Task: estimate the DFT-r2SCAN result for La2PdSi (P2_1/m).
Answer: D(E_F) 0.58 per eV per atom

Task: estimate the DFT-r2SCAN result for Ca3GaAlGe2 (Imm2).
Answer: volume-normalized absorption cross section of a small nanosphere in water (400–700 nm) 11 μm²/μm³ and volume-normalized absorption cross section of a small nanosphere in water (700–1350 nm) 5.1 μm²/μm³

Task: estimate the DFT-r2SCAN result for ScRuAl4 (Pmma).
Answer: L* (CIELAB colour) 78, CIELAB a* (+ red, − green) 2, CIELAB b* 5 and CIELAB chroma C* 5

Q: What does r2SCAN+rVV10 give for K2UNp2Se6 (C2/m)?
A: The electron effective mass along the a axis is 0.69 mₑ and the electron effective mass along the b axis is 1.8 mₑ.

Task: estimate the DFT-r2SCAN result for Y2Ni3ZnGe4 (P-4m2) (remark: metallic, and in good metals electrons carry most of the heat).
Answer: B/G ratio 2.18, longitudinal sound velocity 5.21 km s⁻¹, transverse speed of sound 2.78 km s⁻¹, mean sound speed 3.10 km s⁻¹, Debye temperature 365 K and κ_min 0.93 W/(m·K)

Q: What does DFT-r2SCAN give for SrZn2Ga5 (Immm)?
A: The elastic modulus c11 is 84.0 GPa, the elastic modulus c12 is 34.6 GPa, the elastic modulus c13 is 36.1 GPa, the elastic modulus c22 is 148 GPa, the elastic modulus c23 is 37.2 GPa and the elastic modulus c33 is 105 GPa.

Task: estimate the DFT-r2SCAN result for Ba4Pd3In (Pmm2).
Answer: ρλ figure of merit along the worst transport axis 73.6 ×10⁻¹⁶ Ω m²

Task: estimate the DFT-r2SCAN result for Ni3VTe4 (P-43m).
Answer: real part ε_1 of the complex permittivity for 633 nm light 0.04 and imaginary part of the dielectric constant at a wavelength of 633 nm 15

Task: estimate the r2SCAN+rVV10 result for InBi (Fm-3m).
Answer: formation energy from the elements 0.0 eV/atom

Task: estimate the DFT-r2SCAN result for Ti4HgCdN2 (P-6m2).
Answer: occupation n_2p per N atom 4.2 and occupied N 2p band center relative to the Fermi level -5.63 eV

Task: estimate the DFT-r2SCAN result for K2Pt(NO2)4Cl2 (P21/c).
Answer: mean atomic volume 17 Å³ per atom
Experiment gives K2Pt(NO2)4Cl2 (P21/c) a volume of 17.03 Å³/atom (diffraction).

Task: estimate the DFT-r2SCAN result for Pd8Sn2B (Immm).
Answer: mean atomic volume 15 Å³ per atom

Q: What does DFT-r2SCAN give for BaSrTiO4 (I4mm)?
A: The shear modulus G is 65.3 GPa, the E is 166 GPa, the lateral contraction ratio ν is 0.27, the mass per unit volume is 5.52 g/cm^3, the inverse volume compressibility is 121 GPa and the Ranganathan–Ostoja-Starzewski anisotropy index is 0.31.

Task: estimate the r2SCAN+U result for Mg5Ti13O30 (Cm).
Answer: B/G ratio 2.26, longitudinal sound velocity 8.71 km s⁻¹, transverse speed of sound 4.59 km s⁻¹, mean sound speed 5.13 km s⁻¹, Debye temperature 678 K and κ_min 2.0 W/(m·K)

Q: What does r2SCAN+rVV10 give for IrNb3S8 (C2/c)?
A: The elastic modulus c46 is 5.4 GPa.

Task: estimate the DFT-r2SCAN result for Sr2PdCuIn4 (Amm2).
Answer: Cu quadrupolar coupling constant C_Q (absolute value) 8.37 MHz and maximum copper nuclear quadrupole resonance (NQR) frequency 4.44 MHz